Simulation summary

Formula; Symmetry; System; Theory; Result; experiment
columbite-type tin dioxide; -; -; DFT (PBE); "density 6.742 g/cm³; mean distance to the nearest neighbour 2.066 Å; lattice constant a 4.794 Å; lattice constant b 5.830 Å; lattice constant c 5.312 Å; shortest distance from Sn to another atom 2.066 Å"; "a = 4.714, b = 5.727, c = 5.214 Å (powder, X-ray diffraction, on the paper's own axes); SnO2 (tetragonal, P42/mnm): density = 6950 kg/m³ (293 K)"
cesium bromide; #194; -; DFT (PBE); bulk modulus 8 GPa; CsBr (B2 (CsCl-type), Pm-3m): bulk modulus = 15.7 GPa
MgZn3O4; #156; -1% biaxial strain in the (0001) plane; DFT-LDA; "hole mass (harmonic mean over directions) 0.624 m_e; energy relative to the unstrained cell 1.630 meV/atom; mean in-plane stress, positive in tension -2.315 GPa"; -
Cu2InAlO4; #187; at 2 GPa; DFT (PBEsol); volume 11.6 Å³ per atom; -
MgZnO2; #123; +1% biaxial strain in the (001) plane; WC; volume 9.7 Å³ per atom; -
HfVO4; #26; -0.5% uniaxial strain along [001]; DFT-LDA; "lattice constant a 3.807 Å; lattice constant b 9.077 Å; lattice constant c 5.798 Å; density 4.864 g/cm³; mean distance to the nearest neighbour 1.854 Å; shortest distance from Hf to its first shell of neighbours 1.905 Å"; -
AuAsP2S7; C2; -; SevenNet-l3i5+D3(BJ) (machine-learned potential); lowest optical phonon at the zone centre (negative if imaginary) 42.82 cm⁻¹; -
copper indium oxide; #194; -; r2SCAN meta-GGA; volume 13.7 Å³ per atom; CuInO2 (R-3m): volume = 13.60 Å³/atom (diffraction)